{"formula": "TcCl3", "sg": "C2/m", "xc": "r2SCAN+rVV10", "largest sphere-integrated spin magnetic moment [Bohr magnetons]": 0.71}
{"formula": "V2CoPt", "sg": "P4/mmm", "xc": "r²SCAN", "largest sphere-integrated spin magnetic moment [Bohr magnetons]": 1.34}
{"formula": "Fe2GeNb", "sg": "Fm-3m, #225", "xc": "r²SCAN", "largest sphere-integrated spin magnetic moment [Bohr magnetons]": 1.80}
{"formula": "CuCo2O4 (copper cobaltite)", "sg": "I41/amd, #141", "xc": "r2SCAN+U", "largest sphere-integrated spin magnetic moment [Bohr magnetons]": 0.67}
{"formula": "Cl9Cs3Fe2", "sg": "P-3m1, #164", "xc": "r2SCAN+U+rVV10", "largest sphere-integrated spin magnetic moment [Bohr magnetons]": 3.98, "experiment": "Cl9Cs3Fe2 (P63/mmc): ordered moment = 4.23 μB (for Fe, at 1.6 K, by neutron diffraction, on a powder)"}
{"formula": "NbO4Ti", "sg": "Cm, #8", "xc": "r2SCAN+U", "largest sphere-integrated spin magnetic moment [Bohr magnetons]": 0.59}
{"formula": "FMoO", "sg": "P3m1, #156", "xc": "r2SCAN+U+rVV10", "largest sphere-integrated spin magnetic moment [Bohr magnetons]": 1.73}
{"formula": "BeCrTe3Tl", "sg": "P21/m, #11", "xc": "r2SCAN+rVV10", "largest sphere-integrated spin magnetic moment [Bohr magnetons]": 3.18}
{"formula": "YMn6In6", "sg": "Imm2", "xc": "r²SCAN", "largest sphere-integrated spin magnetic moment [Bohr magnetons]": 3.84, "E(best non-AM order) − E(best AM order) [meV per magnetic atom]": -34}
{"formula": "CsMo2O8V", "sg": "P-3m1, #164", "xc": "r2SCAN+U", "largest sphere-integrated spin magnetic moment [Bohr magnetons]": 1.47}
{"formula": "AlCeH2Ir", "sg": "P63/mmc, #194", "xc": "r²SCAN", "largest sphere-integrated spin magnetic moment [Bohr magnetons]": 0.89, "E(best non-AM order) − E(best AM order) [meV per magnetic atom]": -14}
{"formula": "CoNi6V2", "sg": "Fmmm, #69", "xc": "r²SCAN", "largest sphere-integrated spin magnetic moment [Bohr magnetons]": 1.34}
{"formula": "RbTl3Pu2Se6", "sg": "C2/m", "xc": "r2SCAN+rVV10", "largest sphere-integrated spin magnetic moment [Bohr magnetons]": 4.55}
{"formula": "Pt3TiZn2", "sg": "P4/mmm, #123", "xc": "r²SCAN", "largest sphere-integrated spin magnetic moment [Bohr magnetons]": 0.62}
{"formula": "perovskite CrO3Pu", "xc": "r2SCAN+U", "largest sphere-integrated spin magnetic moment [Bohr magnetons]": 4.43, "mean spin splitting ⟨ΔE_s⟩ of the filled bands (topmost 1 eV) [eV]": 0.004, "average spin splitting in the lowest 1 eV of unoccupied states [eV]": 0.008, "E(best non-AM order) − E(best AM order) [meV per magnetic atom]": 0.6}
{"formula": "Al3MnSc4", "sg": "Pmmm, #47", "xc": "r²SCAN", "largest sphere-integrated spin magnetic moment [Bohr magnetons]": 3.90}
{"formula": "Ag2F7Si", "sg": "C2/c, #15", "xc": "r2SCAN+rVV10", "largest sphere-integrated spin magnetic moment [Bohr magnetons]": 0.26, "E(best non-AM order) − E(best AM order) [meV per magnetic atom]": -1.5}
{"formula": "Ti4V9Al11", "sg": "Cmmm", "xc": "r²SCAN", "largest sphere-integrated spin magnetic moment [Bohr magnetons]": 1.64, "E(best non-AM order) − E(best AM order) [meV per magnetic atom]": -93}
{"formula": "Hf2CrGe2", "sg": "P4/mbm", "xc": "r²SCAN", "largest sphere-integrated spin magnetic moment [Bohr magnetons]": 2.78, "E(best non-AM order) − E(best AM order) [meV per magnetic atom]": -71}
{"formula": "Co5La12Zn", "sg": "Immm, #71", "xc": "r²SCAN", "largest sphere-integrated spin magnetic moment [Bohr magnetons]": 1.55}
{"formula": "AsMn3N", "sg": "I4/mcm, #140", "xc": "r²SCAN", "largest sphere-integrated spin magnetic moment [Bohr magnetons]": 3.63, "E(best non-AM order) − E(best AM order) [meV per magnetic atom]": -29}
{"formula": "CoPtY2", "sg": "Amm2, #38", "xc": "r²SCAN", "largest sphere-integrated spin magnetic moment [Bohr magnetons]": 1.65}
{"formula": "CrNaO6Ti2", "sg": "C2/c, #15", "xc": "r2SCAN+U", "largest sphere-integrated spin magnetic moment [Bohr magnetons]": 2.42}
{"formula": "Mn3Sn2", "sg": "R-3m, #166", "xc": "r²SCAN", "largest sphere-integrated spin magnetic moment [Bohr magnetons]": 3.68, "E(best non-AM order) − E(best AM order) [meV per magnetic atom]": -58, "experiment": "Mn3Sn2 (Pnma): ordered moment = 2.3 μB (powder, for Mn, neutron diffraction at low temperature)"}
{"formula": "Ba2IrO4", "sg": "P21/c, #14", "xc": "r²SCAN", "largest sphere-integrated spin magnetic moment [Bohr magnetons]": 1.15, "E(best non-AM order) − E(best AM order) [meV per magnetic atom]": -6.2, "experiment": "Ba2IrO4 (I4/mmm): ordered moment = 0.34 μB (for Ir, muon spin rotation)"}
{"formula": "AlCoLa3S7", "sg": "P63, #173", "xc": "r²SCAN", "largest sphere-integrated spin magnetic moment [Bohr magnetons]": 2.44, "E(best non-AM order) − E(best AM order) [meV per magnetic atom]": -2.2}
{"formula": "CrMnNbO6", "sg": "P42nm, #102", "xc": "r2SCAN+U", "largest sphere-integrated spin magnetic moment [Bohr magnetons]": 2.63, "E(best non-AM order) − E(best AM order) [meV per magnetic atom]": -5.7}
{"formula": "NbTi9Zn2", "sg": "P4/mmm, #123", "xc": "r²SCAN", "largest sphere-integrated spin magnetic moment [Bohr magnetons]": 0.83, "E(best non-AM order) − E(best AM order) [meV per magnetic atom]": -8.9}
{"formula": "BiLi4NiO6", "sg": "C2, #5", "xc": "r2SCAN+U", "largest sphere-integrated spin magnetic moment [Bohr magnetons]": 0.98}
{"formula": "K3Tl3AgBr8", "sg": "C2/m", "xc": "r2SCAN+rVV10", "largest sphere-integrated spin magnetic moment [Bohr magnetons]": 0.32}
{"formula": "CaCrLaO6V", "sg": "Pc, #7", "xc": "r2SCAN+U", "largest sphere-integrated spin magnetic moment [Bohr magnetons]": 2.32, "E(best non-AM order) − E(best AM order) [meV per magnetic atom]": -8.3}
{"formula": "CoGaMgRh", "sg": "F-43m, #216", "xc": "r²SCAN", "largest sphere-integrated spin magnetic moment [Bohr magnetons]": 1.34}